With DFT (r2SCAN), we obtain for Hf<sub>3</sub>ZnC<sub>2</sub> in P6<sub>3</sub>/mmc a B<sub>0</sub> of 154 GPa. Calculations on Ni<sub>2</sub>O(SO<sub>4</sub>) in I4<sub>1</sub>/amd with r²SCAN+U yield a B<sub>0</sub> of 142 GPa. With DFT (r2SCAN), we obtain for TaOsAs in F-43m a B<sub>0</sub> of 218 GPa. Calculations on Na<sub>9</sub>Li<sub>4</sub>Fe<sub>3</sub>Zr<sub>3</sub>Ti<sub>5</sub>O<sub>27</sub> in P1 with DFT (r2SCAN) yield a B<sub>0</sub> of 92 GPa. With DFT (r2SCAN), we obtain for ordered Mg<sub>0.5</sub>Zn<sub>0.5</sub>Mn in P3m1 a B<sub>0</sub> of 62 GPa. Calculations on ErY3Cu4Ge4 in P-3m1 with r²SCAN+rVV10 yield a B<sub>0</sub> of 99 GPa. Calculations on Ti3MoFe8 in R3m with DFT (r2SCAN) yield a B<sub>0</sub> of 158 GPa. Calculations on CsBi<sub>5</sub>Fe<sub>6</sub>O<sub>17</sub> in C2 with r²SCAN+rVV10 yield a B<sub>0</sub> of 44 GPa. With DFT (r2SCAN), we obtain for Mo<sub>3</sub>B in Cmcm a B<sub>0</sub> of 287 GPa. With r²SCAN+rVV10, we obtain for NaBi<sub>2</sub> in C2/m a B<sub>0</sub> of 23 GPa. With DFT (r2SCAN), we obtain for Mo<sub>3</sub>Ni<sub>2</sub>Si<sub>3</sub> in Cmcm a B<sub>0</sub> of 240 GPa. Calculations on FeIr<sub>2</sub> in P-3m1 with DFT (r2SCAN) yield a B<sub>0</sub> of 284 GPa. Calculations on BaIn<sub>2</sub>Te<sub>2</sub>Se<sub>2</sub> in Cccm with r²SCAN+rVV10 yield a B<sub>0</sub> of 27 GPa. Calculations on CuMgCdInSe4 in I-4 with r²SCAN+rVV10 yield a B<sub>0</sub> of 58 GPa. Calculations on chalcocyanite (CuSO<sub>4</sub>) with r²SCAN+U yield a B<sub>0</sub> of 74 GPa. With r²SCAN+U+rVV10, we obtain for CuSiO<sub>3</sub> in P-62m a B<sub>0</sub> of 77 GPa. With DFT (r2SCAN), we obtain for Zn<sub>2</sub>AuInO<sub>4</sub> in R3m a B<sub>0</sub> of 145 GPa. With DFT (r2SCAN), we obtain for NiCu<sub>3</sub>Au<sub>4</sub> in P4/mmm a B<sub>0</sub> of 164 GPa. Calculations on Th3IrH4O4 in P4/mmm with r²SCAN+rVV10 yield a B<sub>0</sub> of 173 GPa. Calculations on MnO in Pm-3n with r²SCAN+U yield a B<sub>0</sub> of 96 GPa. Measurements on MnO (Fm-3m) find a bulk modulus of 162 GPa (powder, static compression to 60 GPa). Calculations on TiMn2Pd2 in Immm with DFT (r2SCAN) yield a B<sub>0</sub> of 128 GPa. With DFT (r2SCAN), we obtain for RbNaO in P4/nmm a B<sub>0</sub> of 40 GPa. With DFT (r2SCAN), we obtain for ScCo2 in Fd-3m (no spin) a B<sub>0</sub> of 177 GPa. With DFT (r2SCAN), we obtain for ordered Ga<sub>0.8</sub>Al<sub>0.2</sub>As in I-4 a B<sub>0</sub> of 73 GPa.